DFT results

MnCo<sub>3</sub>B<sub>2</sub> (space group Fmm2, No. 42) by HSE03 -> computed band gap 0.00 eV
(0001) calcium iridate surface (space group R-3, No. 148), film thickness 19.4 Å by r2SCAN -> computed band gap 0.00 eV; vs measured: bulk CaIrO3 (post-perovskite, Cmcm): band gap = 0.34 eV (resistivity)
(010) CoNi<sub>2</sub>Se<sub>4</sub> surface (space group C2/m, No. 12), film thickness 5.4 Å by HSE06 -> computed band gap 0.00 eV
(100) BaZn<sub>3</sub>Ga surface (space group I4mm, No. 107), film thickness 6.7 Å by HSE12s -> computed band gap 0.00 eV
(001) V<sub>4</sub>Pd<sub>5</sub> surface (space group I4/mmm, No. 139), film thickness 5.5 Å by HISS -> computed band gap 0.00 eV
orthorhombic SiAs2 (space group Pbam) by HISS -> computed band gap 1.92 eV
TiNb<sub>2</sub>CN<sub>2</sub> (space group I4/mmm, No. 139) by rev-vdW-DF2 -> computed band gap 0.00 eV
HfTi3Se8 (space group P1) by HSE06 -> computed band gap 0.79 eV
(100) W<sub>2</sub>B<sub>3</sub> surface (space group Imm2, No. 44), film thickness 4.5 Å by HSE06 -> computed band gap 0.00 eV
(101) Nb<sub>4</sub>NiP surface (space group P4/mcc, No. 124), film thickness 7.7 Å by HSE06 -> computed band gap 0.00 eV
BaPtGa<sub>2</sub> (space group R-3m, No. 166) by r2SCAN+SOC -> computed band gap 0.00 eV
CaCu2As2 (space group P-3m1), (11-20) surface, 4.0 Å film by HSE06 -> computed band gap 0.00 eV